Calculated properties

crystal, symmetry, functional, remark, enthalpy of formation [eV atom⁻¹], lab value
D019 MoCo3, P63/mmc, r2SCAN-L, doubtful: it includes the strain energy of another functional's geometry, 0.00, "formation enthalpy = -21.2 kJ/mol (298 K, solid-electrolyte emf data)"
BaO3PtSr, C2/m, SCAN+rVV10, doubtful: it includes the strain energy of another functional's geometry, -2.33, -
Cr2NbSi, Ama2, MS-PBEl, doubtful: it includes the strain energy of another functional's geometry, -0.14, -
molybdenum diarsenide, P6_3/mmc, PBEsol, -, -0.16, -
BiC2Lu4Sn, P-6m2, r2SCAN, -, -0.77, -
AgBrCl3Na3, Pm-3m, PET-MAD-S 1.6 (machine-learned potential), -, -1.68, -
AsGa2InSb2, Cm, LAK, doubtful: it includes the strain energy of another functional's geometry, -0.31, -
V2Pt3Pd, Pmm2, r2SCAN+rVV10, doubtful: it includes the strain energy of another functional's geometry, -0.53, -
AsBiFr4N4, Fmm2, r2SCAN, -, -0.05, -
As3HgMgPSi2, P1, LDA, doubtful: it includes the strain energy of another functional's geometry, -0.19, -
Hg4SSe2Te, P3m1, PET-OMat-S (machine-learned potential), -, -0.15, -
As5Ga6Sb, Cm, PBEsol, -, -0.15, -
Ca3BiBrCl2, P4/mmm, rVV10, -, -1.89, -
Cl2PoTe, C2/m, r2SCAN+D3(BJ)-ATM, -, -0.52, -
alpha′-Ag3In, -, PBEsol+SOC, -, -0.05, -
Ag2MnPbS4, I-42m, HSE06, doubtful: it relaxed to a cell whose proportions differ from the given one's by over 8%, -0.41, -